| Compound | Space group | System | Functional | Remark | Result | observed |
|---|---|---|---|---|---|---|
| zinc-blende ZnTe | - | neutral antisite zinc on the tellurium sublattice, 32-atom cell | LDA | doubtful: a missing or small moment may come from starting with too little spin, or none | net spin moment of the cell 0.000 μB; largest spin moment on one atom 0.000 μB | - |
| Hf3 S8 Ti1 | P2/m | 2D form, 1 layer | r²SCAN+D3(BJ) | - | ionization potential 6.6 eV | - |
| L21 VMn2Si(110) surface | - | 7.9 Å film | PBE | doubtful: it includes the strain energy of another functional's geometry | surface energy 2.7 J/m² | - |
| hexagonal close-packed Pt(11-20) surface | - | 9.7 Å film | MEAM (force field) | - | surface energy 2.0 J/m² | Pt (Fm-3m): mean surface energy = 2.28 J/m² (at the melting point) |
| S1 Se1 Zn2 | R3m | neutral selenium vacancy (site 1 of 2), 32-atom cell, from the pure elements | revTPSS | doubtful: it includes the strain energy of another functional's geometry | formation energy 3.4 eV | - |
| Nb1 S1 Se1 | P-6m2 | bismuth atom occupying a niobium lattice site (next to 6 S), 1 in 8 | rVV10 | - | density of states within about 0.4 eV of the Fermi level 0.567 states/eV per atom | - |
| Ge2 Pt1 Ti1 | Pmn21 | - | PET-MAD-S 1.6 (machine-learned potential) | - | lowest optical phonon at the zone centre (negative if imaginary) 71.05 cm⁻¹ | - |
| Cl1 I3 Pb2 | P3m1 | neutral iodine vacancy (site 4 of 6), 36-atom cell | PBE+D3(BJ) | - | mean outward shift of the defect site's first shell of neighbours -0.275 Å; largest shift of a host atom 0.289 Å | - |
| Zr4InGa | P-6m2 | - | r2SCAN | - | density of states within about 0.4 eV of the Fermi level 0.878 states/eV per atom | - |
| Bi3 Se4 | R-3m | antimony atom occupying a bismuth lattice site (site 1 of 2), 1 in 12 | PBE+D3(BJ) | doubtful | density of states within about 0.4 eV of the Fermi level 0.338 states/eV per atom | - |
| Bi2O2S | I4/mmm | (100) surface, 5.7 Å film | HSE03 | - | calculated band gap 0.0 eV | - |
| MgZn5O6 | P31m | (10-10) surface, 9.7 Å film | PBEsol | - | ionization potential 6.3 eV | - |
| Al6 Pt6 W1 | Cm | - | LAK | - | density of states within about 0.4 eV of the Fermi level 0.359 states/eV per atom | - |
| WS2 | - | neutral S-on-W antisite in a sheet, 36-atom cell, S-rich | optB88-vdW | doubtful: it includes the strain energy of another functional's geometry | formation energy 3.4 eV | - |
| Hf1 O4 W1(100) surface | P21 | 9.8 Å film | HSE06 | - | electron affinity 4.2 eV | - |
| InGaSSe | - | sheet | PBEsol | - | mean in-plane Young's modulus of the sheet 63.53 N/m | - |
| Au2 Cu2 In1 Sn1(100) surface | I4mm | 6.0 Å film | PBEsol | - | mean distance to the nearest neighbour 2.651 Å; distance between the film's outermost nuclei 4.156 Å; shortest distance between two atoms 2.579 Å | - |
| Ba1 Hf1 O6 Sr1 Zr1(100) surface | I-4 | 8.8 Å film | PBE | - | mean distance to the nearest neighbour 2.138 Å; distance between the film's outermost nuclei 7.899 Å; shortest distance between two atoms 1.931 Å | - |
| C1 N1 Ti1 W1(11-20) surface | P3m1 | 4.3 Å film | PBEsol | - | density of states within about 0.2 eV of the Fermi level 0.607 states/eV per atom | - |
| Mo1 S1 Te1 | P-3m1 | 2D form, 1 layer | optB86b-vdW | - | calculated band gap 1.2 eV | - |
| Ge2 S1 Se1 | Pmc21 | 2D form, 2 layers | optB86b-vdW | doubtful | ionization potential 4.8 eV | Ge2 S1 Se1 (alloy, Pnma): ionisation energy = 5.6 eV (XPS) |
| luzonite-type InGa3P4 | - | - | SCAN | - | energy of mixing from InP and GaP in the F-43m structure 24.95 meV/atom | - |
| Ti2CN | Cmmm | (010) surface, 17.0 Å film | LDA | doubtful: it includes the strain energy of another functional's geometry | surface energy 1.9 J/m² | - |
| Bi1 Cl4 Li1 | C2/m | 2D form, 2 layers | PET-OMAD-S+D3(BJ) (machine-learned potential) | - | cleavage energy 0.3 J/m² | - |